Formula, Space group, Case, Functional, Calculated band gap [eV], experiment
monoclinic Na3TaF8 (sodium octafluorotantalate), #15, under biaxial strain of +2% in the (100) plane, HSE06 hybrid DFT, 7.09, -
tetragonal Sc4AsS3, #139, -, DFT (PBEsol), 0.00, -
trigonal Zn4Pb2SSe5, #156, -, DFT (PBEsol), 0.44, -
monoclinic B7N2P2As3, #8, -, r2SCAN+rVV10, 0.86, -
trigonal Bi2Pb2S3Po2, #164, -, r2SCAN+rVV10, 0.45, -
cubic Fe3Ta, #221, -, r2SCAN+SOC, 0.00, -
orthorhombic Sn4ZnAlIn4Mg2, #23, under biaxial strain of -0.5% in the (010) plane, r2SCAN+D3(BJ)+SOC, 0.00, -
8H-silicon carbide, -, shear strain of +3.6% between the [11-20] and [1-100] directions, CAM-B3LYP, 5.59, "unstrained SiC (8-layer polytype, P63mc): band gap = 2.8 eV (optical)"